DFT results

[an optimally tuned hybrid with spin-orbit coupling] rock-salt potassium bromide in Fm3̄m, cell and ions relaxed in r2SCAN+rVV10: theoretical smallest direct gap = 7.84 eV [measured: band gap 7.49 eV (NaCl structure)]
[BEEF-vdW, with its ensemble's spread] MnNi in P4/mmm: ΔHf = -0.1 eV per atom
[SCAN] cubic strontium germanate: ΔHf = -2.4 eV per atom
[hybrid DFT (HSE06)] Mg₂Cu in Fddd: V/N = 18 Å3/atom [measured: volume 18.22 Å³/atom (diffraction)]
[r²SCAN0] CsLu₇S₁₁ in Cmce: unit-cell edge length a = 15.323 Å, cell length b = 13.390 Å, c-axis length = 18.822 Å [measured: a = 15.228, b = 13.357, c = 18.777 Å (293 K, diffraction, on the paper's own axes)]
[revPBE] CsCl-type ammonium chloride in P4̄3m: unit-cell edge length a = 3.984 Å
[r²SCAN+rVV10] α-cadmium sulfate in Pmn2₁: theoretical smallest direct gap = 4.39 eV
[r²SCAN+rVV10] Pb₂NbO₂(SeO₃)₂Cl in P2₁: cohesion energy = 4.65 eV per atom
[PBE+D3] A15 trichromium silicide: V/N = 11 Å3/atom [measured: volume 11.81 Å³/atom (diffraction)]
[hybrid DFT (HSE06)] neighborite (sodium magnesium fluoride): theoretical band gap = 9.2 eV
[RPBE] K₂ZnSn₂Se₆ in P4/ncc (remark: it relaxed far from the starting structure): V/N = 36 Å3/atom [measured: volume 29.55 Å³/atom (293 K, diffraction)]
[HSEsol] Cs₂Hg₃I₈ in Cm: ΔHf = -0.8 eV per atom
[hybrid DFT (HSE06)] chalcopyrite cadmium germanium phosphide in I4̄2d: ΔHf = -0.2 eV per atom [measured: formation enthalpy -97.2 kJ/mol, or -0.252 eV/atom]
[r²SCAN+D4] NaCl-type gadolinium nitride: net magnetic moment μ = 3.5 μ_B/atom [measured: saturation moment per atom 3.5 μB]
[revPBE+D3] rock-salt rubidium bromide in Fm3̄m: V/N = 42 Å3/atom [measured: volume 40.65 Å³/atom (diffraction)]
[HSEsol] KEuSiS₄ in P2₁: net magnetic moment μ = 0.9 μ_B/atom